Calculated properties

Formula & Space group & System & Method & Remark & Result & lab value \\
\hline
CoCu3 & Pmmm & - & PBEsol & - & E$_{form}$ 0.13 eV per atom & - \\
h-BN & P6$_{3}$/mmc, no. 194 & -2.4% uniaxial strain along [11-20], other dimensions held & revPBE & - & calculated lowest direct bandgap 3.606 eV & BN (hexagonal (layered), P63/mmc): smallest direct gap = 6.42 eV (film, 300 K, photocurrent excitation spectroscopy) \\
In$_{2}$Ga$_{3}$As$_{5}$ & I-4m2, no. 119 & +2.25% uniaxial strain along [110], other dimensions held & MACE-MPA-0 (machine-learned potential) & - & minimum optical phonon frequency ω$_{min}$ at the Γ point (imaginary modes negative) 48.07 cm-1 & - \\
LaFeAl$_{2}$O$_{6}$ & R32, no. 155 & - & PBE & not the ground state & E$_{form}$ -2.56 eV per atom & - \\